With vdW-DF3-opt2, we obtain for BaZnOS (Cmcm) a theoretical band gap of 2.26 eV. As measured, BaZnOS (Cmcm) has a band gap of 3.9 eV (powder, diffuse reflectance).
Calculations on C14 Laves phase NbFe<sub>2</sub> with DFT (LDA) yield a net moment of 0.10 μB per atom.
Calculations on stannite-type Cu<sub>2</sub>CdSnSe<sub>4</sub> with r2SCAN+D3 yield an energy of formation of -0.43 eV per atom.
With vdW-DF-cx, we obtain for B1 ZrN a volume of 11.9 Å³ per atom. In the lab, it shows a volume of 11.99 Å³/atom (diffraction).